First-principles data

formula; space group; system; theory; remark; net magnetic moment μ [Bohr magnetons per atom]; lab value
Ba3FeBi2O9; P-3m1; -; HSE06; -; 0.31; -
orthorhombic Mg1 Mn1 Pt2; Pmmm; 1.5 GPa; HSE06; -; 0.00; -
CrFe2Pd2; I4/mmm; at 4.5 GPa; PBEsol; doubtful; 0.65; -
cubic C2 Ga1 In1 Mn6; Fm-3m; [001] axis strained by +2%, remaining dimensions unchanged; AM05; -; 1.64; -
FeMn2CoAl2; I4/mmm; -; r²SCAN; -; 1.77; -
VPdGeSi; Pmn21; on the lattice of HfPdGeSi; PBEsol; -; 0.25; -
YMoO3; Pnma; +1.2% uniaxial strain along [001]; HSE06; not the ground state; 0.60; -
tetragonal Au2 Mg1 Mn1 N2 Ni4; I4/mmm; -; r2SCAN+SOC; not the ground state; 0.37; -
GdSc5TeO12; P1; -; HSE06; -; 0.37; -
L10 MnAl; -; -; LDA; -; 1.14; -
tetragonal Co2 Cu1 O4 Sr1; P4/mmm; -; optB88-vdW+U; -; 0.87; -
Ta3Ti2CN4; P-6m2; -; WC; -; 0.01; -
trigonal Mn1 Te4 Ti1; P-3m1; 1 GPa; PBEsol+SOC; -; 0.46; -
cubic Co3 N1 Pt1; Pm-3m; +2% biaxial strain in (001), no Poisson relaxation; PBEsol; -; 1.02; -
MoVSe2Te2; P3m1; -; HSE06; -; 0.17; -
MnNi7; Fm-3m; -; LDA; -; 0.87; -
monoclinic Ag1 Mn1 O2; C2/m; -; SCAN; not the ground state; 1.00; -
CrPt5; P-62m; -; r²SCAN; not the ground state; 0.46; -
tetragonal Au2 Ge1 Mn1 S4; I-4; -; r²SCAN; -; 0.00; -
L12 Pt3Fe; Pm-3m; -; AM05; -; 1.09; Fe0.25Pt0.75 (alloy, Fm-3m): saturation moment per atom 0.94 μB (4.2 K, magnetization)
trigonal O6 Ru1 Sr1 Te1; P312; uniaxial strain ε = -2.4% along [0001]; mBJ; -; 0.22; -
MnCo2Al; Fm-3m; +2.4% biaxial strain in the (111) plane; PBEsol; -; 1.01; unstrained MnCo2Al (Fm-3m): saturation moment per atom 1.002 μB (polycrystal, 4.2 K, magnetisation at 70 kOe)
Cs2SrMnBr6; P-3m1; -; r2SCANh; -; 0.50; -
CoNi3; R-3m; +1.6% biaxial strain in the (0001) plane; PBEsol; -; 0.90; unstrained Co0.25Ni0.75 (alloy, fcc, Fm-3m): saturation moment per atom 0.876 μB (298 K)